Calculated properties

compound  symmetry  case  functional  remark  result  lab value
Ga4AlAs2N3  No. 1  -  HSE06  -  calculated electronic band gap 1.76 eV  -
GaAlB2P4  Pm  -  BLYP  without LO-TO splitting  maximum zone-center phonon frequency (no LO-TO splitting) 682 1/cm  -
K2NiF4-type Ca2SiO4  I4/mmm  -  rev-vdW-DF2  -  cell volume per atom 10.6 Å³ per atom  Ca2SiO4 (P21/c): volume = 12.36 Å³/atom (diffraction)
Au3Ag4  Immm  +2.4% uniaxial strain along [010]  MACE-MPA-0 (machine-learned potential)  without LO-TO splitting  maximum zone-center phonon frequency (no LO-TO splitting) 133 1/cm  -
PdSnSe4  No. 12  -  rVV10  -  GH 17.93 GPa; VRH Young's modulus 47.55 GPa; Poisson's ratio (Voigt–Reuss–Hill average) 0.326  -
Ti5S2Se6Te2  No. 156  biaxial ε∥ = +2%, (0001) plane  LDA  -  cell volume per atom 21.3 Å³ per atom  -
BaPdGe3  I4mm  -  SevenNet-l3i5 (machine-learned potential)  -  cell volume per atom 22.5 Å³ per atom  -
MgZnO2  No. 164  -0.5% uniaxial strain parallel to [0001]  HSE06  -  calculated direct band gap 3.752 eV  MgZnO2 (alloy, P63mc): band gap = 4.5 eV (film)
LiRuCl6  No. 2  -  PBEsol  -  length of lattice vector a 5.982 Å; lattice constant b 6.004 Å; cell length c 6.407 Å; mass per unit volume 3.154 g cm⁻³; mean NN distance 2.320 Å  -
Sn2Ge4SiC  No. 42  -  WC  -  average DOS within approximately ±0.4 eV of the Fermi level 0.095 states/eV per atom  -
W2IrRh  No. 123  -  LDA  -  average DOS within approximately ±0.2 eV of the Fermi level 0.474 states/eV per atom; mean Fermi speed 6.916 10⁵ m/s  -
Na2H2Cl3F  No. 6  -  PBEsol  -  Γ-point frequency of the computational cell's topmost phonon branch 2416 1/cm  -
GaAlAsSb  No. 156  -  r²SCAN  without LO-TO splitting  maximum zone-center phonon frequency (no LO-TO splitting) 360 1/cm  -
Sr2AlSbO6  No. 87  -  PBEsol  -  calculated electronic band gap 2.42 eV  -
Nb2SnS3Se3  No. 156  -  r2SCAN+D3(BJ)  without LO-TO splitting  maximum zone-center phonon frequency (no LO-TO splitting) 379 1/cm  -
Al2PSb  No. 8  -  HSE06  -  cell volume per atom 24.5 Å³ per atom  -
Hg6Se4TeS  No. 8  -  PBEsol  -  GH 14.09 GPa; VRH Young's modulus 38.66 GPa; Γ-point frequency of the computational cell's topmost phonon branch 243.3 1/cm; mixing energy relative to Hg3Se2Te and Hg3Se2S in the P3m1 structure 0.564 meV/atom; Poisson's ratio (Voigt–Reuss–Hill average) 0.372; speed of sound (longitudinal, polycrystalline) 2.940 km/s  -
rhombohedral aluminum carbide  No. 166  -  r²SCAN  -  cell volume per atom 11.5 Å³ per atom  volume = 11.42 Å³/atom (diffraction)
La2InCu  Fm-3m  -  HSE06  -  lowest zone-centre optic mode frequency (negative when imaginary) 38.67 1/cm  -
InGa3P3Sb  No. 156  biaxial ε∥ = -1.6%, (11-20) plane  HSEsol+SOC  doubtful: the gap is so narrow that the bands may be crossed or inverted  calculated direct band gap 0.082 eV  -
GaBNAs  Amm2  -  rev-vdW-DF2  -  compression modulus 85 GPa  -
Cs2CaMnBr6  No. 164  -  PET-OMat-S (machine-learned potential)  without LO-TO splitting  maximum zone-center phonon frequency (no LO-TO splitting) 240 1/cm  -
ScMnAsO  P4/nmm  +1% biaxial strain in the (001) plane  CHGNet 0.3.0 (machine-learned potential)  -  lowest zone-centre optic mode frequency (negative when imaginary) -38.18 1/cm  -
zinc-blende cupric oxide  -  uniaxial ε_[110] = +2.4%, ε⊥ = 0  PBEsol  -  lowest zone-centre optic mode frequency (negative when imaginary) 299.1 1/cm  -
LiYRhBi  F-43m  -  r²SCAN  -  mass per unit volume 8.835 g cm⁻³; mean NN distance 2.920 Å; length of lattice vector a 6.743 Å; average of the 8 shortest interatomic distances from the Bi site 2.920 Å  -
RuPt  No. 123  [100], [001] shear strain component = +3.6%  HSE06  -  calculated electronic band gap 0.00 eV  -
SrCaS6  No. 81  -  r²SCAN  -  mean electronic dielectric constant ε∞ 6.039; directionally averaged long-wavelength refractive index 2.458  -
MoIrGeSi  P4mm  -  PBEsol  -  compression modulus 236 GPa  -
Al5C3N  No. 186  biaxial ε∥ = -1%, (0001) plane  r²SCAN  -  strain perpendicular to the (0001) plane 0.315 %  -
Mn3V2O8 (manganese orthovanadate)  No. 2  -  r2SCAN+rVV10  -  E_form -2.37 eV atom⁻¹  -
β-tin  -  biaxial ε∥ = +1%, (110) plane  PET-OMAD-S (machine-learned potential)  -  strain energy 1.444 meV/atom; avg. in-plane stress (+ = tension) 0.848 GPa  -
OsO2  Pa-3  -  r²SCAN  -  cell volume per atom 9.8 Å³ per atom  OsO2 (P42/mnm): volume = 10.75 Å³/atom (diffraction)